DFT results

| Crystal | Symmetry | Case | Method | Remark | Calculated bandgap [eV] | expt. |
|---|---|---|---|---|---|---|
| Cd3SeTe2 | I-4m2 | - | HSE06 | - | 1.38 | - |
| Rb2ZnF4 | I4/mmm, tetragonal | using the Rb2CdF4 cell parameters | r²SCAN+D3(BJ) | - | 4.79 | - |
| In4N2PSb | P3m1 | -1% biaxial strain in the (0001) plane | PBEsol | - | 0.00 | - |
| SrPb5Te6 | C2/m | - | RS-DDH | - | 1.39 | - |
| Ca2Sc3GaTe8 | Pm, monoclinic | using the Ca2Al3GaTe8 cell parameters | DD-r²SCANH | - | 1.81 | - |
| La2SeF2Cl2 | R-3m, rhombohedral | ε_[1-100] = -2.4%, uniaxial | DD-r²SCANH+SOC | - | 4.47 | - |
| MgHg4STe4 | Imm2, orthorhombic | ε_[001] = -2%, uniaxial | N12 | - | 0.00 | - |
| MgZn3O4 | P3m1 | +2.25% uniaxial strain along [0001], other dimensions held | PBEsol | - | 1.08 | Mg0.25Zn0.75O (alloy, wurtzite, P63mc): band gap = 3.8 eV (film, 300 K, optical absorption) |
| MgHg2Zn3S6 | P3m1, trigonal | pressurized to 2 GPa | DD-RSH-CAM | - | 2.42 | - |
| SrAg2GeS4 | I222 | - | r²SCAN+rVV10 | - | 0.80 | SrAg2GeS4 (tetragonal Ag2BaGeS4 type, I-42m): band gap = 1.73 eV (powder, diffuse reflectance) |
| Ga2TeSe | P-6m2, hexagonal | ε_[11-20] = +1.2%, uniaxial | GW (G0W0@r²SCAN) | - | 1.21 | GaTe0.5Se0.5 (alloy, monoclinic, C2/m): band gap = 1.8 eV (nanostructure, photoluminescence) |
| Ge3C | P63mc, hexagonal | - | HSE06 | - | 0.00 | - |
| LaAs2 | P21/c, monoclinic | - | HSE06 | - | 0.39 | - |
| Sc2PdSi2 | P4/mbm | - | r²SCAN | - | 0.00 | - |
| CsCuSe | Cmcm, orthorhombic | +2.4% [100] uniaxial strain, lateral dimensions fixed | PBE0+SOC | - | 3.37 | - |
| BeHg2Zn2Se5 | I-4m2, tetragonal | - | rVV10 | doubtful: the gap is so narrow that the bands may be crossed or inverted | 0.10 | - |
| AlN | Fm-3m | +3.6% shear strain between [110] and [001] | HSE06 | - | 5.58 | unstrained AlN (phase not stated): band gap = 6.2 eV (extrapolated to 0 K, Varshni fit) |
| MgCdZnO3 | P-3m1, trigonal | ε_[0001] = -2%, uniaxial | r²SCAN+D4 | - | 1.82 | - |
| Cu2InGaTe4 | I-4 | +1.5% biaxial strain in the (110) plane | r²SCAN+SOC | - | 0.28 | Cu2InGaTe4 (alloy, I-42d): band gap = 1.27 eV (film, optical absorption) |
| Cd2PtAg | Pmmm, orthorhombic | - | r²SCAN | - | 0.00 | - |
| Nb2GeC MAX phase | P63/mmc, hexagonal | using the Nb2AuC cell parameters | LDA | - | 0.00 | unstrained Nb2GeC (P63/mmc): band gap = 0 eV (a metal, no gap) |
| Ba4As2HBr | R-3m, rhombohedral | - | HSE06 | - | 1.92 | - |
| C2N2 | Pbca, orthorhombic | pressurized to 3 GPa | RS-DDH | - | 7.31 | - |
| Cs4BaSr3Bi4 | I-42m, tetragonal | biaxial ε∥ = -0.8%, (001) plane | PBEsol | - | 0.69 | - |
| CaLaPdZn2 | Imm2, orthorhombic | biaxial ε∥ = +1.2%, (100) plane | MGGAC | - | 0.00 | - |
| CaZn2Ge2 | C2/m | - | SCAN | - | 0.00 | - |
| γ-GaSe | - | ε_[1-100] = +0.8%, uniaxial | HSE06+D3 | doubtful: two programs disagree under rev-vdW-DF2 | 1.82 | unstrained GaSe (R3m): band gap = 2.01 eV (295 K, photoluminescence peak) |
| AgBiSe | Pnma, orthorhombic | - | PBEsol | - | 0.00 | - |
| Ca2Cd2SiGe | Imma, orthorhombic | - | BEEF-vdW | - | 0.00 | - |
| GaIn4P2As3 | I-4m2 | - | B3LYP | - | 0.64 | - |
| SrCuPtGe2 | I-4m2, tetragonal | - | PBEsol | - | 0.00 | - |
| CsCl-type RhIn | Pm-3m, cubic | biaxial ε∥ = -2%, (001) plane | HSE03 | - | 0.00 | - |